Calculations on TaKF6 [Fm-3m, no. 225] (constrained to the RbTaF6 lattice) with PBEsol+D3(BJ)-ATM yield a total (electronic + ionic) dielectric constant of 4.3. Calculations on Ag2KCsO4 [C2, no. 5] (-2% (001) biaxial strain) with r²SCAN+D3(BJ) yield a total (electronic + ionic) dielectric constant of 6.6. With PBEsol, we obtain for BeCsP [P4/nmm, no. 129] (remark: doubtful) a total (electronic + ionic) dielectric constant of 15.1. With SG4, we obtain for KRb2TeH [P4/mmm, no. 123] a total (electronic + ionic) dielectric constant of 13.3. Calculations on Pb3S2I2 [C2/m] with PBEsol (remark: doubtful) yield a total (electronic + ionic) dielectric constant of 39.1. With r²SCAN+D3(BJ)-ATM, we obtain for AlGaCu2S4 [I-42m, no. 121] a total (electronic + ionic) dielectric constant of 8.8. Calculations on CdNa2GeSeS3 [Cm, no. 8] with r2SCAN yield a total (electronic + ionic) dielectric constant of 14.6. Calculations on BaSiO3 [R-3m] (-4.5% uniaxial strain along [1-100], other dimensions held) with r²SCAN+D4 yield a total (electronic + ionic) dielectric constant of 14.8. When unstrained BaSiO3 (P212121) is measured, the static permittivity is 11.1 (polycrystal, 92.4% dense, Hakki-Coleman resonator). With r2SCAN, we obtain for Ca4As2BrI [R-3m, no. 166] (+4.5% shear deformation between [11-20] and [1-100]) a total (electronic + ionic) dielectric constant of 12.5. With PBEsol, we obtain for MgSrS2O8 [R-3, no. 148] a total (electronic + ionic) dielectric constant of 9.4. Calculations on CdZnRbBO3Cl2 [R3, no. 146] with PBEsol yield a total (electronic + ionic) dielectric constant of 5.5. With PBEsol, we obtain for A-type Y2O3 (+2.4% (0001) biaxial strain) a total (electronic + ionic) dielectric constant of 21.6. Experiment gives unstrained Y2O3 (cubic, Ia-3) a static permittivity of 15. With PBEsol, we obtain for LiO [P42/mnm, no. 136] (at 12 GPa) a total (electronic + ionic) dielectric constant of 9.9. Calculations on CaSiF6 [Fm-3m] with PBEsol yield a total (electronic + ionic) dielectric constant of 4.4. Calculations on PdSrF6 [R-3, no. 148] with N12 yield a total (electronic + ionic) dielectric constant of 5.0. With N12, we obtain for BaHBrCl [Pm] a total (electronic + ionic) dielectric constant of 8.9. Calculations on CsRbLiBi [P21/m] with PBEsol (remark: doubtful) yield a total (electronic + ionic) dielectric constant of 12.8. Calculations on ZnGa2SiN4 [I-42m] (on the lattice of ZnIn2SiN4) with r2SCAN yield a total (electronic + ionic) dielectric constant of 13.2. Calculations on CaSbO2Cl [P21/m, no. 11] (+2% equibiaxial strain in (001), other strain components zero) with PBEsol yield a total (electronic + ionic) dielectric constant of 15.7. Calculations on Mg2SrP2O8 [P-3, no. 147] with r²SCAN+D4 yield a total (electronic + ionic) dielectric constant of 7.3. Calculations on CaMg5Se6 [C2/m] (+1% biaxial strain in the (100) plane) with PBEsol yield a total (electronic + ionic) dielectric constant of 18.5. Calculations on Bi2Cs2O5 [P1, no. 1] with r2SCAN yield a total (electronic + ionic) dielectric constant of 10.5. Calculations on Sn3CdZnO8 [Cm, no. 8] (under uniaxial strain of +0.5% in the [010] direction) with r2SCAN yield a total (electronic + ionic) dielectric constant of 10.9. With PBEsol, we obtain for IrLiSe2 [R-3m, no. 166] (+1.5% (11-20) biaxial strain) (remark: doubtful) a total (electronic + ionic) dielectric constant of 68.7. Calculations on Sc2SrSe4 [Fd-3m, no. 227] (constrained to the SrLu2Se4 lattice) with r2SCAN yield a total (electronic + ionic) dielectric constant of 20.9. Calculations on YLiTe2 [I41/amd, no. 141] with PBEsol (remark: doubtful) yield a total (electronic + ionic) dielectric constant of 21.7. With r²SCAN+D3(BJ)-ATM, we obtain for BiScNa2S4 [P2/m, no. 10] a total (electronic + ionic) dielectric constant of 20.7. With PBEsol, we obtain for Al3InN4 [Pmm2, no. 25] a total (electronic + ionic) dielectric constant of 9.6. With r²SCAN+D3(BJ)-ATM, we obtain for GaTlF6 [R-3, no. 148] a total (electronic + ionic) dielectric constant of 7.6. Calculations on LuZnPO [R-3m] (-2.4% uniaxial strain along [1-100], other dimensions held) with PBEsol (remark: doubtful) yield a total (electronic + ionic) dielectric constant of 18.0. Calculations on Al3Ga4InN8 [R3m, no. 160] with PBEsol (remark: doubtful) yield a total (electronic + ionic) dielectric constant of 10.3. With r2SCAN, we obtain for RhCaO6Cl [P312, no. 149] a total (electronic + ionic) dielectric constant of 14.9.